Calculated properties

Q: What does CHGNet 0.3.0 (machine-learned potential) give for vacancy-ordered double perovskite Cs2TeCl6 (Fm-3m) (+1% biaxial strain in the (001) plane)?
A: The energy relative to the unstrained cell is 0.180 meV/atom and the mean in-plane stress, positive in tension is 0.078 GPa.

Q: What does LDA give for spinel LiCr2O4?
A: The calculated band gap is 0.00 eV.

Q: What does GGA-PBE give for NbAlN2 (No. 164) (under biaxial strain of -1.2% in the (0001) plane)?
A: The lattice constant a is 2.872 Å, the lattice constant c is 5.374 Å, the density is 6.398 g/cm³, the mean distance to the nearest neighbour is 2.085 Å, the shortest distance from N to its first shell of neighbours is 2.031 Å and the longest distance from N to its first shell of neighbours is 2.245 Å.

Q: What does PBE+D3(BJ) give for MoReS4 (No. 187)?
A: The volume is 16.9 Å³/atom.

Q: What does GFN1-xTB (tight binding) give for SiGe (No. 156) (uniaxial [11-20] strain of +3.6%)?
A: The volume is 23.4 Å³/atom.

Task: estimate the GGA-PBEsol result for Ti2W3CN4 (No. 156).
Answer: lattice constant a 2.869 Å, lattice constant c 13.89 Å, density 12.00 g/cm³, mean distance to the nearest neighbour 2.138 Å, shortest distance from Ti to its first shell of neighbours 2.117 Å and longest distance from Ti to its first shell of neighbours 2.205 Å

Q: What does GGA-PBEsol give for GeSi2O6 (No. 21) (under biaxial strain of -1.6% in the (010) plane) (remark: doubtful)?
A: The hole mass (harmonic mean over directions) is 2.982 m_e.

Q: What does PBE+D3(BJ) give for Sr3Co2O5Cl2 (No. 139) (uniaxial [110] strain of -1.5%)?
A: The lattice constant a is 3.811 Å, the lattice constant c is 24.34 Å, the density is 4.997 g/cm³, the mean distance to the nearest neighbour is 2.236 Å, the shortest distance from Co to its first shell of neighbours is 1.847 Å and the longest distance from Co to its first shell of neighbours is 1.923 Å.
In experiments on unstrained Sr3Co2O5Cl2 (I4/mmm), a = 3.891, c = 23.875 Å (diffraction).

Q: What does HSE06@PBE give for a 2D form of ZrS2 (-1% in-plane biaxial strain)?
A: The calculated smallest direct gap is 2.872 eV.

Q: What does GGA-PBEsol give for Pt2Ge (P63/mmc)?
A: The density of states within about 0.2 eV of the Fermi level is 0.530 states/eV per atom.

Q: What does LDA give for Cu2InAlO4 (No. 10)?
A: The volume is 11.4 Å³/atom.

Q: What does r²SCAN give for Co5Pt2SiGe3 (P-6m2) (at 6 GPa)?
A: The net moment is 0.56 μB/atom.

Task: estimate the GGA-PBEsol result for In5GaP6 (P3m1) (-1.5% uniaxial strain along [0001]).
Answer: hole mass (harmonic mean over directions) 0.150 m_e, energy relative to the unstrained cell 1.998 meV/atom and uniaxial stress, positive in tension -1.709 GPa

Task: estimate the MACE-MPA-0+D3(BJ) (machine-learned potential) result for KScTi2O6 (No. 38).
Answer: energy of formation -3.09 eV/atom

Q: What does GGA-PBEsol give for Sc3Ga2AlN6 (No. 8) (+1.6% (100) biaxial strain, out-of-plane dimension fixed)?
A: The calculated band gap is 2.16 eV.

Task: estimate the PET-MAD-S 1.6 (machine-learned potential) result for ThCr2Si2-type BaCu2S2 (uniaxial [100] strain of +2%).
Answer: energy relative to the unstrained cell 2.959 meV/atom and uniaxial stress, positive in tension 2.377 GPa

Q: What does GGA-PBE give for CoRu3Si4 (Pm) (+1.5% uniaxial strain along [100])?
A: The calculated band gap is 0.00 eV.

Task: estimate the BLYP result for PbSrIr2O6 (No. 187) (remark: doubtful: it includes the strain energy of another functional's geometry).
Answer: energy of formation -1.30 eV/atom

Q: What does r2SCAN+rVV10 give for La4PdNiO8 (No. 12) (P = 4.5 GPa) (remark: not the ground state)?
A: The density of states within about 0.4 eV of the Fermi level is 0.055 states/eV per atom, the spin polarisation near the Fermi level is 21.24 % and the largest spin moment on one atom is 1.509 μB.

Task: estimate the GFN1-xTB (tight binding) result for InGa2P3 (No. 119).
Answer: volume 23.4 Å³/atom

Q: What does HSE give for KLaHf2O6 (No. 38)?
A: The calculated smallest direct gap is 5.343 eV.

Task: estimate the TPSS result for WSiGeO6 (No. 3) (remark: doubtful: it includes the strain energy of another functional's geometry).
Answer: energy of formation -1.83 eV/atom

Task: estimate the GGA-PBE result for YF3 (No. 221).
Answer: shear modulus (Hill average) 29.29 GPa, Young's modulus (Hill average) 77.52 GPa, elastic constant C11 192.7 GPa, elastic constant C12 13.50 GPa and elastic constant C44 10.60 GPa

Task: estimate the LDA result for HgZnSe2 (P3m1) (remark: doubtful).
Answer: elastic constant C44 18.00 GPa, Poisson's ratio (Hill average) 0.354, longitudinal speed of sound in a polycrystal 3.528 km/s, transverse speed of sound in a polycrystal 1.677 km/s and elastic Debye temperature 192.5 K